First-principles data

compound	space group	case	theory	remark	result	expt.
hcp Pd	-	-	LAK	-	mean atomic volume 16 A^3/atom	Pd (Fm-3m): volume = 14.75 Å³/atom (diffraction)
CuCdGaS3	Cm	P1 order with 57% unlike pairs	HSE12	-	computed band gap 1.9 eV	-
orthorhombic Pt3GeS4	No. 25	-	N12	-	mean atomic volume 19 A^3/atom	-
tetragonal Hf8V	No. 139	-	MACE-MPA-0 (machine-learned potential)	-	mean atomic volume 22 A^3/atom	-
tetragonal Li2CN2	No. 139	under biaxial strain of +0.5% in the (001) plane	DFT (PBEsol)	-	cell parameter a 3.676 Å; cell length c 8.666 Å; density ρ 1.529 g/cc; average nearest-neighbor distance 1.565 Å; d_min(N–first shell) 1.235 Å; maximum distance from N to its first-shell neighbors 1.235 Å	unstrained Li2CN2 (I4/mmm): a = 3.687, c = 8.668 Å (diffraction); unstrained Li2CN2 (tetragonal, I4/mmm): density = 1.51 g/cm³
tetragonal SrPd2SnP	No. 107	-	MACE-MPA-0 (machine-learned potential)	-	mean atomic volume 21 A^3/atom	-
AgHgF3	Pm-3m	-	r2SCAN meta-GGA	-	density ρ 6.785 g/cc; average nearest-neighbor distance 2.421 Å; cell parameter a 4.472 Å; average nearest-neighbor distance at the 6-coordinate Hg site 2.236 Å	-
tetragonal MgCu5Sn	No. 123	-	HSE06 hybrid DFT	-	computed band gap 0.0 eV	-
rhombohedral Li7TaO6	No. 146	-	HSE06 hybrid DFT	-	computed lowest direct bandgap 6.363 eV; median of the energy distribution of optical transitions 11.31 eV	-
orthorhombic SnSi5C2	No. 25	shear strain of +5.4% between the [010] and [100] directions	r2SCAN+rVV10	doubtful	extinction coefficient κ (λ = 589 nm) 3.672	-
monoclinic Mg2TaN3	No. 15	-	DFT (PBEsol)	-	computed band gap 1.5 eV	-
MgZrS2	P63/mmc	-	HSE06 hybrid DFT	-	computed lowest direct bandgap 1.520 eV	-